rock salt zirconium(III) nitride in Fm-3m
functional: CHGNet 0.3.0 (machine-learned potential)
volume: 12.3 Å³/atom
experiment: volume = 11.99 Å³/atom (diffraction)

ordered NiSi0.25Ge0.75 in Pm, ε_[010] = -1%, uniaxial
functional: PBE
volume: 13.5 Å³/atom

Ga5AlN5P in P3m1, +1.5% biaxial strain in the (0001) plane
functional: PET-OMAD-S (machine-learned potential)
volume: 12.7 Å³/atom

IrMn in P4/mmm, (001) plane strained biaxially by +1.2%
functional: PBEsol
volume: 12.9 Å³/atom
experiment: unstrained IrMn (P4/mmm): volume = 13.53 Å³/atom (diffraction)

BaPbSn2O6 in Amm2, (001) plane strained biaxially by -1.6%
functional: PET-OMat-S (machine-learned potential)
volume: 14.2 Å³/atom

skutterudite iridium triantimonide, ε_[111] = -2.4%, uniaxial
functional: PBEsol
volume: 24.7 Å³/atom
experiment: unstrained IrSb3 (Im-3): volume = 24.76 Å³/atom (diffraction)

cubic perovskite lead metastannate, at 4 GPa, starting from the Pm-3m structure
functional: PBE
volume: 13.6 Å³/atom
experiment: PbSnO3 (Fd-3m) at ambient pressure: volume = 15.39 Å³/atom (diffraction)

C54 titanium digermanide in Fddd
functional: MACE-MPA-0 (machine-learned potential)
volume: 16.0 Å³/atom
experiment: volume = 15.97 Å³/atom (diffraction)

t-zirconium oxide
functional: PBE
volume: 11.6 Å³/atom
experiment: volume = 11.16 Å³/atom (diffraction)

Ga3Al4PAs6 in Cm, (100) plane strained biaxially by +2%
functional: PET-MAD-S 1.6 (machine-learned potential)
volume: 23.2 Å³/atom

PtPdTe2Se2 in Pm, at 0.5 GPa
functional: PBE
volume: 22.8 Å³/atom

Ga3PAs2 in P3m1
functional: rSCAN
volume: 21.9 Å³/atom